Crystal, Space group, System, Functional, Remark, Result, experimental value
Ag3 Ga1 Mg2, Cmmm, (100)-oriented surface, r2SCAN, -, work function Φ 4.0 eV, -
Ba4 O19 Rh6, I23, (100)-oriented surface, r2SCAN, -, surface energy γ 0.9 J m⁻², -
Ba5 I2 O9 Ru2, R-3m, -, r2SCAN+rVV10, -, shear modulus μ 25 GPa; E-modulus 60 GPa, -
C5 Ti4 W1, I4/m, "(001)-oriented surface, slab: large", "BEEF-vdW, on RPBE's structures", -, BEEF-vdW hydrogen adsorption energy E_ads -0.09 eV, -
SmAlO3, R-3c, -, HSE06, 4f levels left out, theoretical energy gap 6.2 eV, -
Cu1 Ge2 Ni1, Pmma, -, r2SCAN, -, net spin moment 0.0 μB per atom, -
La2 O6 Ti1 V1, P21/c, (111)-oriented surface, r2SCAN, "on (111), C next to V, H to La and V", final-state energy for CH4 dissociation onto adjacent sites (r2SCAN) 0.85 eV, -
double perovskite Ba2ScNbO6, Fm-3m, -, "r2SCAN, harmonic", -, "lowest zone-centre optical mode frequency calculated with r2SCAN (negative if imaginary) 109 cm^-1; highest zone-centre mode frequency from r²SCAN, neglecting LO–TO splitting 794 cm^-1; DFT (r2SCAN) frequency of the lowest-lying period-doubling lattice mode (imaginary taken as negative) 89 cm^-1; r²SCAN minimum phonon frequency (negative if imaginary, otherwise set to 0) 0 cm^-1; max. phonon freq. (r2SCAN) 794 cm^-1; r²SCAN mean phonon frequency 300 cm^-1", -
beta-strontium carbodiimide, R-3m, (01-12)-oriented surface, r2SCAN+rVV10, -, surface energy γ 0.5 J m⁻², -
C5 Hf3 O1 Ti3, Cm, -, r2SCAN, -, calculated density 9.25 g/cm3; energy relative to competing phases 38 meV atom⁻¹; cohesive energy 7.52 eV/atom; D(E_F) 0.23 per eV per atom, -
Cd30 Se32 Si1, P-43m, Cu_i, r2SCAN+rVV10, -, difference in total cell magnetic moment (with minus without one interstitial Cu atom) 0.00 μB, -
MgAlBO4, Pnma, -, "r2SCAN+U, scaled to measurement", -, E_em(Mn²⁺) from r²SCAN+U 1.83 eV, -
Al32 Ni1 Sb32, P-43m, -, r2SCAN, -, net spin moment 0.0 μB per atom, -
B5C2N5, Cm, -, r2SCAN, -, average volume per atom 9 Å^3/atom, -
OsTe15O48, R-3, -, r2SCAN, -, shear modulus μ 114 GPa; E-modulus 255 GPa, -
Mo6 N21 Ti13, P-31m, rich: N, r2SCAN, -, surface energy of the easiest face's energetically favored termination at the upper limit of the N chemical potential 1.61 J m⁻²; electron work function for the energetically most favorable surface orientation and termination in the nitrogen-rich limit 2.84 eV, -
As4 Cu1 In1 Si2, I-4, -, r2SCAN+rVV10, -, net spin moment 0.0 μB per atom, -
Mo3Si4, I4/mmm, -, r2SCAN, -, bulk elastic modulus 228 GPa, -
Ga2GeTe2, P-3m1, -, r2SCAN+rVV10, -, ΔE_f -0.3 eV/atom, -
Hf2ZrO6, P21/c, -, HSE06, -, static relative permittivity 18, -
As23 Br23 S24 Se2, P1, spin polarisation off, HSE06+D3, -, ΔE_f -0.3 eV/atom, -
La2 N1 S1, P63/mmc, -, r2SCAN, -, average volume per atom 22 Å^3/atom, -
Ag1 K1 Li1 S3 Sb1 Se1, P1, -, r2SCAN+rVV10, -, theoretical minimum direct band gap 1.49 eV, -
Ca2C3, C2/m, C vacancy, the study of a defect in DD-RSH-CAM (with r2SCAN+rVV10's lattice and size correction), -, DD-RSH-CAM donor ionization energy 0.42 eV; DD-RSH-CAM depth of the C vacancy's deepest charge transition level from the nearer of the VBM and CBM 0.94 eV, -
Ba8 Gd1 Na1 O32 Sr6, P1, -, r2SCAN, -, average volume per atom 16 Å^3/atom, -
Mo3Al6Si4, P63/mmc, -, r2SCAN, -, calculated density 4.64 g/cm3; energy relative to competing phases 158 meV atom⁻¹; cohesive energy 4.58 eV/atom; D(E_F) 0.27 per eV per atom, -
NdRhO3, Pnma, -, r2SCAN+rVV10, -, ΔE_f -2.4 eV/atom, -
KCu7W8O32, C2, -, r2SCAN+U, -, calculated density 7.59 g/cm3; energy relative to competing phases 57 meV atom⁻¹, -
KNaSi4O9, R3, -, r2SCAN, -, net spin moment 0.0 μB per atom, -
Rb2LuScO4, Pmma, (100) surface, r2SCAN+rVV10, -, semilocal ionization energy 1.19 eV; electron affinity E_ea calculated with a semilocal XC functional -2.62 eV, -
Mg7 O11 Th2, P4/nmm, -, r2SCAN+U, -, calculated density 6.13 g/cm3; energy relative to competing phases 48 meV atom⁻¹, -
AlB2-type uranium diboride, -, -, PBEsol, -, average volume per atom 11 Å^3/atom, volume = 11.28 Å³/atom (diffraction)